DFT results

We ran DFT (r2SCAN) on S_{N} (site 4 of 4) in scandium gallium nitride Sc6GaN7 (C2/m) (1 in every 21 substituted) and found that its unit-cell edge length a is 10.53 Å, its lattice constant b is 3.185 Å, its unit-cell parameter c is 9.568 Å, its average distance from the dopant site to its 6 nearest neighbors is 2.425 Å and its change in average atomic volume is 2.518 %. When Hg_{Au} in Mg5AuZn2 intermetallic (I4/mcm) (12.5% Hg doping) is calculated with DFT (r2SCAN), the unit-cell edge length a is 6.996 Å, the unit-cell parameter c is 12.49 Å, the average distance from the dopant site to its 10 nearest neighbors is 3.005 Å and the change in average atomic volume is 0.522 %. When V3S4 (trivanadium tetrasulfide) (C2/m) is calculated with DFT (r2SCAN), the unit-cell edge length a is 12.67 Å, the lattice constant b is 3.264 Å, the unit-cell parameter c is 5.838 Å, the volumetric mass density is 4.274 g/cc, the mean nearest-neighbor separation is 2.356 Å and the conventional unit-cell parameter β is 115.3 degrees. In the lab, it shows a = 12.599, b = 3.282, c = 5.867 Å (diffraction, on the paper's own axes). When the hafnium titanium nitride Hf3TiN (Pm-3m) is calculated with DFT (r2SCAN), the unit-cell edge length a is 4.440 Å, the volumetric mass density is 11.33 g/cc, the mean nearest-neighbor separation is 2.404 Å and the Ti–neighbour distance averaged over the 12 closest atoms is 3.139 Å.